- tetragonal Pb2NiO3F in P4/nmm: DFT-r2SCAN computed electronic band gap 0.00 eV
- hexagonal BaPdO3 in P6_3/mmc: DFT-PBEsol formation enthalpy -1.54 eV atom⁻¹
- TiFe2Zn in P4/mmm, on the lattice of TiFe2Cd: DFT-HSE06 (remark: doubtful) electronic DOS in a window of about ±0.2 eV centered on the Fermi energy 0.395 states/eV per atom, spin polarization near EF -23.94 %, largest single-site spin moment (m_max) 3.134 μB
- orthorhombic MoFeIr2 in Pmmm, at the lattice parameters of CrFeIr2: PBEsol+SOC electronic DOS in a window of about ±0.2 eV centered on the Fermi energy 0.796 states/eV per atom, largest single-site spin moment (m_max) 2.354 μB, magnitude of the largest atomic orbital magnetic moment 0.077 μB
- tetragonal K2SrCdSb2 in P-4m2: DFT-r2SCAN conduction-band effective mass 0.13 m_0
- beta-beryllium monoxide: mBEEF orientationally averaged effective hole mass (harmonic average) 1.223 m_0, optical transition energy (median) 15.47 eV
- TaNb2Cu2Al7 in Cm: SevenNet-0 (machine-learned potential) lowest optical phonon frequency at Γ (imaginary shown as negative) 75.81 cm⁻¹
- trigonal Te (tellurium) in P3_121, -1.2% uniaxial strain parallel to [0001]: DFT-r2SCAN E_strained − E_unstrained 0.591 meV/atom, uniaxial stress (tension positive) -0.441 GPa
- tetragonal Au3Hg2In3Se8 in P-4: DFT-r2SCAN theoretical density 7.263 g/cm³, mean NN distance 2.621 angstrom, lattice parameter a 6.094 angstrom, lattice parameter c 12.12 angstrom, mean distance between the gold site and the 4 closest atoms 2.609 angstrom
- CrHfF6 in I4/mmm, at 9 GPa: DFT-r2SCAN largest single-site spin moment (m_max) 3.049 μB
- monoclinic In3Sn4 in C2/m: PET-OMAD-S (machine-learned potential) bulk modulus K 42 GPa
- rhombohedral CsIH6 in R-3m: DFT-HSE06 computed minimum direct energy gap 2.428 eV, optical transition energy (median) 4.709 eV
- wurtzite indium monoarsenide, [0001]–[1-100] shear strain: +2.25%: r2SCAN0 computed electronic band gap 1.42 eV; vs measured: InAs (wurtzite, P63mc): band gap = 0.44 eV (nanostructure, 300 K, polarized photocurrent spectroscopy)
- monoclinic C2H2N6O4 in P2_1/c, under an applied pressure of 4 GPa: r2SCAN+D3(BJ) distance from C to its farthest first-shell neighbor 1.431 angstrom, relative volume variation -14.11 %
- trigonal Co6PdGe4 in P3m1: SevenNet-0 (machine-learned potential) V/N 13.4 Å³/atom
- orthorhombic C8O4Te2 in Pnnm: HSE06+D3 distance from C to its farthest first-shell neighbor 1.490 angstrom
- triclinic V3Se4 in P-1, +0.75% uniaxial strain parallel to [001]: DFT-r2SCAN (remark: doubtful: it relaxed to a cell whose proportions differ from the given one's by over 8%) V/N 19.7 Å³/atom; vs measured: unstrained V3Se4 (C2/m): volume = 18.24 Å³/atom (diffraction)
- CuMoF6 in P3: DFT-PBEsol (remark: doubtful) V/N 13.5 Å³/atom
- hexagonal B2Br3I3 in P-6, under an applied pressure of 1 GPa: GW (G0W0 from PBEsol) computed electronic band gap 4.36 eV
- CaCd in Fd-3m: WC electronic DOS in a window of about ±0.2 eV centered on the Fermi energy 0.189 states/eV per atom, average electron speed at the Fermi level 5.050 10⁵ m/s
- rhombohedral Sc2InGaO6 in R-3, R-3 atomic arrangement with 33% mixed pairs: TPSS (remark: doubtful: it includes the strain energy of another functional's geometry) energy relative to the R-3 ordering with 67% unlike pairs -18.14 meV/atom
- rhombohedral Ir3CuAl3 in R3m: DFT-r2SCAN V/N 14.1 Å³/atom
- Sc3Tl in Pm-3m: DFT (LDA) electronic DOS in a window of about ±0.2 eV centered on the Fermi energy 1.883 states/eV per atom, average electron speed at the Fermi level 1.534 10⁵ m/s
- rhombohedral Ge6SnTe8 in R-3: rev-vdW-DF2 formation enthalpy -0.03 eV atom⁻¹
- trigonal MoW2Se3Te3 in P3m1, under an applied pressure of 1 GPa: DFT-HSE06 computed electronic band gap 0.00 eV
- monoclinic Li2SrGeS3Se in Cm: DFT-HSE06 V/N 21.8 Å³/atom
- hexagonal TiNi3SiGe in P-6m2, under an applied pressure of 6 GPa: DFT (LDA) electronic DOS in a window of about ±0.2 eV centered on the Fermi energy 0.698 states/eV per atom
- triclinic HgGe2O5 in P-1: DFT-r2SCAN V/N 11.8 Å³/atom
- tetragonal LaPt2Zn2 in P4/mmm: optPBE-vdW computed electronic band gap 0.00 eV
- tetragonal CaAuZn3 in I4mm: vdW-DF3-opt2 formation enthalpy -0.39 eV atom⁻¹
- Sn4Se3Te, 2D form, strained +2.25% along both in-plane axes: DFT (LDA) orientationally averaged effective hole mass (harmonic average) 0.277 m_0
- orthorhombic TaNbB4 in Cmmm: DFT (LDA) (remark: doubtful: it includes the strain energy of another functional's geometry) total energy with respect to the P6/mmm-ordered phase -0.508 meV/atom